Computed values

[revPBE+D3] YAP (AlYO3): elastic constant C33 = 361 GPa, elastic constant C44 = 137 GPa, elastic constant C66 = 160 GPa
[DFT-LDA] orthorhombic W3Al2O12 (#60): formation energy per atom = -2.67 eV per atom
[GGA-PBE] trigonal SrGe2 (#164): formation energy per atom = -0.50 eV per atom
[r²SCAN+D3] CsCl-type TlI (#221): unit cell dimension a = 4.204 Å [observed: a = 4.198 Å (CsCl type)]
[HISS] KI (Fm-3m), on the r2SCAN+rVV10 structure: calculated energy band gap = 5.43 eV [observed: band gap = 6.0 eV (rocksalt)]
[HSE06+D3] Ca4Al6WO16 (I-43m) (remark: D3 may have made this false): formation energy per atom = -3.04 eV per atom
[r²SCAN0] ScF3 (Pm-3m) (remark: of the electrons alone, at long wavelengths): optical refractive index = 1.40, optical birefringence = 0.000 [observed: refractive index = 1.401 (at 589 nm)]
[r²SCAN+D4] NaCl-type YbP: V/N = 21.8 Å3/atom [observed: volume = 21.39 Å³/atom (diffraction)]
[GGA-PBEsol] Nowotny chimney-ladder Mn15Si26: V/N = 11.6 Å3/atom [observed: volume = 12.18 Å³/atom (diffraction)]
[GGA-PBEsol] blue bronze Mo10K3O30: magnetic moment per atom = 0.00 Bohr magnetons per atom
[rVV10] rhombohedral Ca2N (#166): elastic constant C33 = 55.7 GPa, elastic constant C44 = 4.0 GPa, elastic constant C66 = 37.4 GPa
[r²SCAN] alunite (KAl3S2O14H6): formation energy per atom = -2.00 eV per atom [observed: formation enthalpy = -5169.7 kJ/mol (298.15 K)]
[HSE] orthorhombic SnSr2S3F2 (#62): unit cell dimension a = 5.969 Å, length of lattice vector b = 18.964 Å, lattice constant c = 5.992 Å [observed: a = 5.936, b = 18.842, c = 5.949 Å (diffraction, on the paper's own axes)]
[GGA-PBE] orthorhombic Au3Hf (#59): formation energy per atom = -0.49 eV per atom
[revPBE] GdNi (Cmcm): formation energy per atom = -0.41 eV per atom [observed: formation enthalpy = -60 kJ/mol (by direct synthesis calorimetry)]
[BLYP] K3SbS4 (Cmc21): V/N = 32.9 Å3/atom [observed: volume = 29.12 Å³/atom (diffraction)]
[B3LYP] transjordanite (Ni2P): magnetic moment per atom = 0.00 Bohr magnetons per atom
[r²SCAN+D3] Fe2P-type Pt2Ge (#189): V/N = 15.2 Å3/atom
[BLYP] rock-salt TiC (Fm-3m): V/N = 10.5 Å3/atom [observed: volume = 10.13 Å³/atom (diffraction)]
[vdW-DF2] orthorhombic Gd2Ba3P4S16 (#60): calculated energy band gap = 1.08 eV
[r²SCAN+D3] SeO2 (P42/mbc): formation energy per atom = -0.73 eV per atom [observed: formation enthalpy = -225.4 kJ/mol, or -0.7787 eV/atom (tetragonal, 298.15 K)]
[MS2] tetragonal TlInTe2 (I4/mcm): V/N = 32.0 Å3/atom [observed: volume = 32.38 Å³/atom (diffraction)]
[optB88-vdW] rhombohedral PtTe (#166): V/N = 23.9 Å3/atom [observed: volume = 22.65 Å³/atom (diffraction)]
[r²SCAN+rVV10] clathrate-I Au3Ba4Ge20: energy required to separate the solid into free neutral atoms = 4.14 eV per atom